formula, space group, case, functional, result, measured
orthorhombic PtNiGe, "Amm2, orthorhombic", -, PBEsol, cell volume per atom 13.6 Å3/atom, -
rhombohedral Al2InGaO6, "R3, rhombohedral", at 6 GPa, HSE06@PBE, calculated minimum direct band gap 5.379 eV, -
rhombohedral Cd2Zn3S3Se2, "R3m, rhombohedral", +3% uniaxial strain along [0001], mBJ, calculated bandgap 2.51 eV, -
Heusler LiAg2Sn, -, -, PBEsol, cell volume per atom 17.5 Å3/atom, "volume = 17.90 Å³/atom (293 K, diffraction)"
triclinic MgTiS3, "P1, triclinic", -, MACE-MPA-0 (machine-learned potential), minimum optical phonon frequency ω_min at the Γ point (imaginary modes negative) 52.88 cm^-1, -
CdSnO2, P4mm, -, SevenNet-0+D3(BJ) (machine-learned potential), cell volume per atom 15.6 Å3/atom, -
TaVCN, R3m, -, revTPSS, electronic density of states near the Fermi level (within about 0.2 eV) 0.421 states/eV per atom; average vF 4.747 10⁵ m/s, -
NbSnS2Se2, Cm, -, rev-vdW-DF2, cell volume per atom 24.7 Å3/atom, -